Ti2ZrC2 (#166) was studied in r2SCAN, where its volume equals 13.4 Å³/atom.

Within r²SCAN+rVV10, HgSb4S8 (#15) is found to have a volume of 24.1 Å³/atom. Experimentally, it has a volume of 24.23 Å³/atom (diffraction).

Within r2SCAN, FeMo3V3 (#11) is found to have a volume of 14.1 Å³/atom.

Within r2SCAN, BiAu4Mg5 (#123) is found to have a volume of 19.3 Å³/atom.

Within r²SCAN+rVV10, VPtS4 (#1) is found to have a volume of 19.1 Å³/atom.

Within r2SCAN, Pt2Mg4Sr (#136) is found to have a volume of 21.3 Å³/atom.

Within r2SCAN, Zr4Nb2C3Bi3 (#15) is found to have a volume of 18.1 Å³/atom.

La3Sb2O (Pnma) was studied in r²SCAN+rVV10, where its volume equals 29.5 Å³/atom.